Computed values

Co2NBr (No. 156) by DFT (PBEsol) (remark: doubtful) → density of states N(E) averaged over approximately EF ± 0.2 eV 1.023 states/eV per atom, average Fermi velocity 1.667 10⁵ m/s, spin polarization around the Fermi energy -17.27 %, largest atomic spin magnetic moment 1.389 μ_B
TiSn2S6, sheet, strained +0.75% along both in-plane axes by DFT (PBE) → EA 5.88 eV
SrPbRu2O6 (No. 121), biaxially strained by -1% in the (110) plane by DFT (PBEsol) → density of states N(E) averaged over approximately EF ± 0.2 eV 0.582 states/eV per atom, spin polarization around the Fermi energy -21.55 %, largest atomic spin magnetic moment 0.749 μ_B, energy difference ΔE with respect to the unstrained lattice 2.727 meV atom⁻¹, average in-plane stress (σxx + σyy)/2 (tensile > 0) -3.306 GPa
NbMoCN (No. 5), biaxially strained by -3% in the (001) plane by WC → density of states N(E) averaged over approximately EF ± 0.2 eV 0.172 states/eV per atom
AlVO3 (No. 221) by DFT-LDA → density of states N(E) averaged over approximately EF ± 0.2 eV 0.576 states/eV per atom, spin polarization around the Fermi energy 100 %, largest atomic spin magnetic moment 2.139 μ_B
NiRu (R-3m) by DFT (PBE) → density of states N(E) averaged over approximately EF ± 0.2 eV 1.402 states/eV per atom, average Fermi velocity 3.451 10⁵ m/s
KAgSnF6 (No. 216) by DFT (PBEsol) (remark: doubtful) → directional harmonic mean hole mass ⟨1/mh*⟩⁻¹ 2.343 m₀
Sc2GeSiO7 (Cm) by HSE03 → theoretical VBM–CBM gap 6.26 eV
NiAg (No. 221) by DFT-LDA (remark: doubtful) → density of states N(E) averaged over approximately EF ± 0.2 eV 1.200 states/eV per atom, spin polarization around the Fermi energy -40.55 %
SrTiNi2Bi2 (R3m), +1.6% biaxial strain in the (0001) plane, other dimensions held by DFT-LDA (remark: doubtful) → density of states N(E) averaged over approximately EF ± 0.2 eV 0.239 states/eV per atom
PdNi3Si4 (No. 6) by MACE-MPA-0 (machine-learned potential) → cell volume per atom 12.8 A^3/atom
Zn3Al2Ge3N8 (Cmm2), at 5 GPa by DFT (PBEsol) → cell volume per atom 11.0 A^3/atom
Sb4S3Te3 (R3m) by revPBE+D3(BJ) (remark: doubtful: it includes the strain energy of another functional's geometry) → heat of formation -0.27 eV per atom
PbPN3 (No. 38) by MACE-MPA-0 (machine-learned potential) → heat of formation 0.36 eV per atom
stannite Cu2CdSnTe4, biaxially strained by +1.2% in the (001) plane by DFT (PBEsol) → a 6.264 Å, unit-cell parameter c 12.06 Å, density ρ 6.094 g/cm3, mean nearest-neighbour distance 2.624 Å, minimum first-shell coordination distance d_min of Cd 2.815 Å, maximum first-shell Cd–neighbour separation r_max 2.815 Å; vs lab value: unstrained Cu2CdSnTe4 (I-42m): a = 6.198, c = 12.256 Å (powder); unstrained Cu2CdSnTe4 (stannite, I-42m): density 6.127 g/cm³ (300 K, X-ray)
Sn3C2Ge (I-4m2), -2% uniaxial strain along [110] by DFT (PBEsol) → a 3.769 Å, unit-cell parameter c 16.37 Å, density ρ 6.468 g/cm3, mean nearest-neighbour distance 2.282 Å, minimum first-shell coordination distance d_min of C 2.223 Å, maximum first-shell C–neighbour separation r_max 2.240 Å
B1 tantalum carbide by DFT (PBEsol) → heat of formation -0.68 eV per atom; vs lab value: formation enthalpy -143.6 kJ/mol (298 K)
LiBiNF (R3m) by PBE0@PBE → theoretical direct gap Eg,dir 3.153 eV
Pb3HgSe4 (No. 166) by DFT (PBE) → heat of formation -0.43 eV per atom
Ga3ScO6 (No. 148), R-3-type order, 50% pairs of dissimilar atoms by r²SCAN+D3(BJ) → configurational energy (R3 ordering taken as zero) 4.711 meV atom⁻¹
cubic mercury telluride (No. 216), 1 GPa by PET-OMat-S (machine-learned potential) → cell volume per atom 36.0 A^3/atom; vs lab value: HgTe (F-43m) at ambient pressure: volume 33.50 Å³/atom (diffraction)
SnSi9 (No. 82), lattice fixed to that of GeSi9 by r2SCAN meta-GGA → directional harmonic mean hole mass ⟨1/mh*⟩⁻¹ 0.219 m₀
Ni4GeSi3 (No. 146), +1% equibiaxial strain in (0001), other strain components zero by DFT-LDA → theoretical VBM–CBM gap 0.00 eV
Sc3SnN (No. 221) by PET-OMat-S (machine-learned potential) (remark: without LO-TO splitting) → ω_max(Γ) 461 cm^-1